DFT results

Ag2Sn3 (P-3m1) by DFT (PBEsol) => electronic density of states near the Fermi level (within about 0.2 eV) 0.448 states/eV per atom
YSc2InN4 (R3m), -0.75% biaxial strain in the (0001) plane by DFT (PBE) => strain along the (0001) plane normal 0.366 %
InYSi2O7 (C2, no. 5) by SevenNet-l3i5 (machine-learned potential) => lowest zone-center optical phonon frequency (negative if imaginary) 102.6 cm-1
mercury(II) oxide (HgO) (R3m, no. 160) by revPBE => atomic volume 19 Å³/atom; vs experimental value: HgO (Imm2): volume = 16.13 Å³/atom (diffraction)
W2Ta2CN3 (P3m1, no. 156) by SCAN => electronic density of states near the Fermi level (within about 0.2 eV) 0.237 states/eV per atom
Hf2Nb2CrN5 (R3m) by SevenNet-0 (machine-learned potential) => incompressibility 249 GPa
VScH2 (Pmmm, no. 47), on the lattice of ScNbH2 by DFT (PBE) => calculated band gap Eg 0.0 eV
rock-salt indium nitride, -1.5% biaxial strain in the (001) plane by DFT-LDA => total energy per atom referenced to zero strain 6.158 meV/atom, average in-plane normal stress (+ tensile, − compressive) -5.351 GPa
ordered Mg0.5Cd0.25Zn0.25S (R-3m, no. 166) by DFT (PBE) => calculated band gap Eg 1.3 eV
Hf2ZrGe2O10 (R3m) by DFT (PBEsol) => conduction-band effective mass 0.75 m_0
ordered Ba0.5Sr0.5TiO3 (P4/mmm, no. 123), -0.75% uniaxial strain along [001] by rigid-ion Morse (force field) => atomic volume 12 Å³/atom
Ba2Ti2Fe2As4O (I4/mmm) by DFT (PBEsol) => a 3.987 Å, c 26.47 Å, mass density 6.296 g/cm^3, average nearest-neighbor distance 2.474 Å, shortest Fe–neighbor distance in the first coordination shell 2.300 Å, largest Fe–ligand distance in the first coordination shell 2.300 Å; vs experimental value: a = 4.028, c = 27.344 Å (298 K, diffraction)
NiAs-type VP (P63/mmc) by DFT-LDA => a 3.067 Å, c 6.214 Å, mass density 5.374 g/cm^3, average nearest-neighbor distance 2.356 Å; vs experimental value: a = 3.18, c = 6.22 Å (NiAs type), density = 5 g/cm³ (X-ray)
B2 MgLa, -0.5% biaxial strain in the (110) plane by PET-OMAD-S (machine-learned potential) => atomic volume 30 Å³/atom; vs experimental value: unstrained MgLa (Pm-3m): volume = 31.05 Å³/atom (diffraction)
germanium difluoride (GeF2) (P2_12_12_1, no. 19) by rev-vdW-DF2 => mass density 3.890 g/cm^3, average nearest-neighbor distance 1.908 Å, a 4.581 Å, cell parameter along the b axis 5.184 Å, c 7.953 Å, minimum Ge–neighbor distance d_min 1.902 Å; vs experimental value: density = 3.64 g/cm³ (orthorhombic, 298 K), a = 4.682, b = 5.158, c = 8.312 Å (diffraction, on the paper's own axes)
Cu2NiAg (Cm, no. 8) by DFT (PBE) => electronic density of states near the Fermi level (within about 0.2 eV) 0.513 states/eV per atom, mean Fermi velocity ⟨vF⟩ 5.135 10⁵ m/s
simple cubic tin, started as Pm-3m by MS2 (remark: doubtful) => electronic density of states near the Fermi level (within about 0.4 eV) 0.593 states/eV per atom
niobium oxytribromide (NbOBr3) (C2/m, no. 12) by rVV10 => incompressibility 26 GPa
fluorite cadmium fluoride (Fm-3m, no. 225), -3.6% biaxial strain in the (001) plane by r2SCAN+D4 => calculated direct band gap 4.245 eV; vs experimental value: unstrained CdF2 (Fm-3m): smallest direct gap = 8.4 eV
body-centered tetragonal indium, at 3 GPa by WC => electronic density of states near the Fermi level (within about 0.2 eV) 0.423 states/eV per atom, mean Fermi velocity ⟨vF⟩ 15.72 10⁵ m/s, direction-averaged Drude plasma frequency 11.26 eV, free-carrier plasma energy in the ab plane 11.45 eV, ħω_p,c 10.88 eV, direction-averaged ρλ 6.594 10⁻¹⁶ Ω m²; vs experimental value: In (I4/mmm) at ambient pressure: plasma energy = 10.9 eV (unrestricted Drude plus two-Lorentz fit)
CoHg3RbF9 (P-6c2, no. 188) by r2SCAN meta-GGA => largest single-site spin moment (m_max) 2.850 μB
Fe7Ru (P-6m2), at 4 GPa by r2SCAN meta-GGA (remark: doubtful) => volume change -1.206 %
Co5Ru (Amm2, no. 38), +1.5% biaxial strain in the (100) plane by DFT (PBEsol) => net magnetization 1.1 μ_B/atom
NbTa5C6 (Pmmm, no. 47) by DFT (PBE) => electronic density of states near the Fermi level (within about 0.4 eV) 0.313 states/eV per atom